Simulation summary

With SOGGA, we obtain for TiZnNi6 (#65) a D(E) averaged from about 0.2 eV below to about 0.2 eV above E_F of 1.214 states/eV per atom. Calculations on Cu4ZrS4 (I-42m) with DFT (PBEsol) (remark: without LO-TO splitting) yield a highest Γ-point phonon frequency of 436 cm^-1. Calculations on Hg2Zn4S5Se (#160) with r2SCAN+rVV10 yield a calculated band gap of 0.91 eV. With hybrid DFT (HSE06), we obtain for HfTiCN (I41md) a D(E) averaged from about 0.2 eV below to about 0.2 eV above E_F of 0.220 states/eV per atom. Calculations on tetragonal diplatinum silicide (-2% uniaxial deformation along [001]) with hybrid DFT (HSE06) yield a calculated band gap of 0.00 eV. Calculations on ordered Sn0.8Ge0.2 (#87) with hybrid DFT (HSE06) (remark: doubtful: a reported test of magnetic order or of stability may not show what is said of it) yield a D(E) averaged from about 0.4 eV below to about 0.4 eV above E_F of 0.506 states/eV per atom and a Γ-point frequency of the computational cell's topmost phonon branch of 114.1 cm^-1. Calculations on Ba3MgTa2O9 (P-3m1) with DFT (PBEsol) yield a mean atomic volume of 13.5 A^3/atom. Experimentally, Ba3MgTa2O9 (P-3m1) has a volume of 13.65 Å³/atom (diffraction). Calculations on BeZn2S3 (#160) with DFT (r2SCAN) yield an orientation-averaged phonon thermal conductivity at 300 K of 18.06 W/(m·K), a κ_lat ⊥ c at 300 K of 19.20 W/(m·K), a lattice thermal conductivity in the c direction at 300 K of 15.79 W/(m·K) and a mean phonon thermal conductivity κ_ph at 300 K, excluding phonon-isotope scattering of 19.17 W/(m·K).